Simulation summary

* wurtzite gallium(III) nitride (P63mc): DFT (PBEsol) mean atomic volume 11 Å3/atom [measured: volume 11.52 Å³/atom (diffraction)]
* tetragonal Ga3Al (I4/mmm), at 4 GPa: r2SCAN+rVV10 average DOS within approximately ±0.2 eV of the Fermi level 0.386 states/eV per atom, average vF 15.06 10⁵ m/s